crystal	space group	case	lab value	functional	cell volume per atom [A^3/atom]
CrMo$_{3}$Ru$_{2}$	R-3m	+2.4% (11-20) biaxial strain	-	hybrid DFT (HSE06)	14.8
In$_{5}$Ga$_{2}$N$_{5}$As$_{2}$	R3m	at a pressure of 3 GPa	-	SevenNet-0 (machine-learned potential)	17.3
AuGeAs$_{2}$	C2/m	+2% (100) biaxial strain	-	DFT (PBEsol)	20.2
HfCrAg	P4/nmm	-	-	MACE-MPA-0 (machine-learned potential)	17.1
CsPbBr3	I4/mcm	-	CsPbBr3 (Pnma): volume 39.66 Å³/atom (293 K, diffraction)	hybrid DFT (HSE06)	41.3
NbWAu$_{8}$	Cmmm	-	-	PET-MAD-S 1.6 (machine-learned potential)	17.5
Li$_{3}$SbSe$_{2}$Te$_{2}$	Cmm2	-	-	HISS	35.7
SrPdAuSi$_{2}$	I-4m2	uniaxial strain ∥ [110]: -1.2%	-	hybrid DFT (HSE06)	19.0
SrCaAuZn	Amm2	-	-	r2SCAN+SOC	27.8
delta-AuSn	P6$_{3}$/mmc	uniaxial strain ∥ [0001]: -1%	unstrained AuSn (P63/mmc): volume 22.35 Å³/atom (diffraction)	HSE12	22.8
ordered Zr$_{0.5}$Ti$_{0.5}$Zn$_{2}$	Pmmm	-	-	DFT (r2SCAN)	16.0
ScSb$_{3}$SeTe$_{5}$	R3m	-	-	rVV10	32.2
CsN$_{3}$ (cesium azide)	P4/mmm	-	-	MS0	23.2
Ga$_{2}$AlN$_{2}$Sb	Cm	-	-	DFT-LDA	14.9
Au$_{2}$ScF$_{5}$	Immm	at a pressure of 6 GPa	-	hybrid DFT (HSE06)	14.0
BeZnSn$_{2}$As$_{4}$	I-42m	-	-	DFT (r2SCAN)	23.7